Computed values

CHGNet 0.3.0 (machine-learned potential) predicts that GeS₂ (P3₁21) has an atomic volume of 23 Å³/atom. As measured, GeS2 (I-42d) has a volume of 22.88 Å³/atom (diffraction).
MACE-MPA-0 (machine-learned potential) gives NaLa₂AgTe₄ (P2/m) an atomic volume of 34 Å³/atom.
PBEsol gives CaRu2Ga3 (P6/mmm) an atomic volume of 17 Å³/atom.
r2SCAN predicts that cubic BaFeO₃ (Pm3̄m) has an atomic volume of 12 Å³/atom. When BaFeO3 (R3m) is measured, the volume is 13.08 Å³/atom (293 K, diffraction).
EAM (force field) predicts that WTi₄ (C2/m) has an atomic volume of 17 Å³/atom.
PBEsol predicts that Cu₂NiPt (P4/mmm) has an atomic volume of 12 Å³/atom.
HSEsol predicts that Ti₃VNiZn (Imm2) (remark: doubtful: it relaxed to a cell whose proportions differ from the given one's by over 8%) has an atomic volume of 14 Å³/atom.
r2SCAN gives OsGaTl (I4mm) an atomic volume of 18 Å³/atom.
PBEsol predicts that BSi₂P (I4̄2d) (under uniaxial strain of +1.2% in the [100] direction) has an atomic volume of 15 Å³/atom.
HISS gives Ag₂HgGeTe₄ (I4̄2m) an atomic volume of 32 Å³/atom.
PET-OMAD-S (machine-learned potential) predicts that Al2BAs3 (P3m1) (+0.5% uniaxial strain along [0001]) has an atomic volume of 20 Å³/atom.
HSE06+D3(BJ) predicts that TiSnTaSe₆ (P3m1) (biaxial ε∥ = +1%, (101̄0) plane) has an atomic volume of 22 Å³/atom.